1. WMo2ReTe8, sheet: DFT-PBEsol N(E) within ~0.2 eV of E_F 0.334 states/eV per atom, spin polarization near the Fermi level 6.65 %, largest local spin magnetic moment μ_spin 0.235 μ_B
2. Ag1 La1 (space group Pm-3m): vdW-DF-C09 V/N 25.7 Å³ per atom; vs measured: volume = 26.58 Å³/atom (diffraction)
3. ordered In0.5Ga0.5Te (space group P4/mmm): DFT-PBEsol N(E) within ~0.2 eV of E_F 0.442 states/eV per atom, average Fermi velocity 7.902 10⁵ m/s
4. ordered InGa0.5Al0.5O3 (space group P-6m2): SevenNet-0 (machine-learned potential) elastic constant C44 86.03 GPa
5. WMoS4 (space group Pmma), at 3 GPa: GFN1-xTB (tight binding) electron effective mass 1.07 m₀
6. As3 Cd2 Na5 (space group I4/mmm): DFT-PBEsol ΔE_f -0.31 eV/atom
7. Fe1 Ni2 Pt1 (space group Pmma): DFT-PBE N(E) within ~0.2 eV of E_F 0.769 states/eV per atom, spin polarization near the Fermi level -56.03 %, largest local spin magnetic moment μ_spin 2.963 μ_B
8. O2 Ti1 (space group P3221): SevenNet-0 (machine-learned potential) V/N 20.1 Å³ per atom; vs measured: O2 Ti1 (P42/mnm): volume = 10.41 Å³/atom (diffraction)
9. cubic perovskite RbPbI3: PBE+SOC (remark: without LO-TO splitting) highest-frequency Γ mode without LO–TO splitting 46 cm^-1
10. O2 Pb1, two-dimensional crystal: optB88-vdW CBM depth below vacuum 7.45 eV
11. WMoS2Te2 (space group P3m1): rev-vdW-DF2 V/N 21.5 Å³ per atom
12. ordered W0.75Mo0.25O3 (space group Pmm2), (001) in-plane biaxial strain of +1.6%: PET-MAD-S 1.6 (machine-learned potential) V/N 14.2 Å³ per atom